First-principles data

Within DFT-HSE06, Ti5Ru3 in P4/mmm is found to have an elastic tensor component C$_{33}$ of 339.9 GPa, an elastic tensor component C$_{44}$ of 92.09 GPa, a ν (Hill average) of 0.271, a polycrystalline P-wave velocity of 6.700 km s⁻¹, a transverse elastic wave velocity in the polycrystal of 3.757 km s⁻¹ and a Debye temperature Θ$_{D}$ from the average sound velocity of 507.0 K.
LiSr2AgP2 in P-6m2 was studied in AM05, where its polycrystalline shear modulus in the Voigt-Reuss-Hill approximation equals 39.22 GPa, its Young's modulus (Voigt–Reuss–Hill average) equals 94.81 GPa, its elastic tensor component C$_{11}$ equals 126.6 GPa, its elastic tensor component C$_{12}$ equals 34.75 GPa and its elastic tensor component C$_{13}$ equals 26.70 GPa.
fcc Ar (-0.8% biaxial strain in the (111) plane) was studied in r²SCAN+D3(BJ), where its V/N equals 36.7 A^3/atom.
Al6Se5S in P3m1 (-3% biaxial strain in the (0001) plane) was studied in DD-PBE0, where its calculated E$_{g}$ equals 2.38 eV.
Within PET-MAD-S 1.6 (machine-learned potential), ZrSi$_{4}$C$_{5}$ in P3m1, #156 (remark: doubtful: the cell is unstable against strain in DFT) is found to have an elastic tensor component C$_{11}$ of 394.6 GPa, an elastic tensor component C$_{12}$ of 94.52 GPa, an elastic tensor component C$_{13}$ of 66.25 GPa, an elastic tensor component C$_{33}$ of 456.3 GPa and an elastic tensor component C$_{44}$ of -52.16 GPa.
BaMgSeSO8 in R3 (at 10 GPa) was studied in HSE06+BSE, where its lowest direct exciton binding energy equals 1.924 eV, its excitation energy of the lowest-lying bright excitonic state equals 5.942 eV and its real part of the complex refractive index at 589 nm with excitonic effects equals 1.791.
When MoN (P63mc) is measured, the volume is 10.01 Å³/atom (diffraction). Within MACE-MPA-0 (machine-learned potential), MoN in P6$_{3}$/mmc, #194 is found to have a V/N of 9.9 A^3/atom.
coesite (SiO$_{2}$) in C2/c, #15 (+2% biaxial strain in the (100) plane, other dimensions held) was studied in DFT-r2SCAN, where its average distance from each atom to its closest neighbor equals 1.622 Å, its smallest first-neighbour distance of silicon equals 1.618 Å and its maximum distance from Si to its first-shell neighbors equals 1.631 Å.
Zn$_{3}$CdGeO$_{6}$ in R3m, #160 (on the lattice of CdZn3SnO6) was studied in DFT-HSE06, where its calculated lowest direct bandgap equals 1.208 eV.
GaIn$_{5}$Sb$_{5}$As in P3m1, #156 (+0.75% biaxial strain in the (0001) plane) was studied in PET-OMAD-S+D3(BJ) (machine-learned potential), where its V/N equals 31.7 A^3/atom.
Within DFT-r2SCAN, rhombohedral perovskite NbKO$_{3}$ is found to have a calculated lowest direct bandgap of 3.664 eV.
MgAuSb in P63mc was studied in MACE-MPA-0 (machine-learned potential), where its lowest optical-branch frequency at the BZ center (negative for an imaginary mode) equals 27.46 1/cm.
Within DFT (LDA), SnHgSeTe in Amm2, #38 is found to have a near-Fermi-level density of states (DOS, window half-width ≈ 0.2 eV) of 0.389 states/eV per atom.
Within DFT-r2SCAN, Sr2WAgO6 in C2/m is found to have an E$_{f}$ of -2.37 eV per atom.
As measured, unstrained CCl3F3Si (C2/m) has a volume of 21.24 Å³/atom (diffraction). CCl$_{3}$F$_{3}$Si in C2/m, #12 (+1.6% uniaxial strain along [100]) was studied in r²SCAN+D3(BJ)-ATM, where its V/N equals 21.0 A^3/atom.
Within DFT-r2SCAN, MgYPd4SnPb in C2/m (at 5 GPa) is found to have a maximum distance from Pd to its first-shell neighbors of 3.498 Å and a volume change of -4.024 %.
Within r²SCAN+rVV10, FeCuBr$_{2}$I$_{2}$ in C2, #5 (remark: doubtful: it includes the strain energy of another functional's geometry) is found to have an E$_{f}$ of -0.66 eV per atom.
Al$_{4}$B$_{3}$P$_{7}$ in Imm2, #44 was studied in DFT-PBEsol, where its E$_{f}$ equals -0.31 eV per atom.
Within DFT-PBEsol, AlAgTi in P6$_{3}$/mmc, #194 is found to have a V/N of 16.2 A^3/atom.
Within DFT-HSE06, SnGeO$_{3}$ in Cmcm, #63 is found to have a V/N of 13.2 A^3/atom.
C$_{2}$H$_{4}$O$_{2}$SSe in Pc, #7 was studied in rev-vdW-DF2, where its calculated E$_{g}$ equals 2.94 eV.
Experiment gives unstrained Ga2Ru (Fddd) a band gap of 0.42 eV. Within DFT-HSE06, Ga$_{2}$Ru in Fddd, #70 (+0.5% biaxial strain in the (001) plane) is found to have a calculated E$_{g}$ of 0.64 eV.
Within DFT-r2SCAN, Ni$_{12}$Fe$_{3}$Mn in P4/mmm, #123 is found to have a net magnetic moment μ of 1.35 μ_B/atom.
ZnSnMg$_{2}$O$_{4}$ in P2/m, #10 was studied in DFT-PBEsol (remark: doubtful), where its harmonic average of the effective mass of holes over crystal directions equals 0.858 m₀.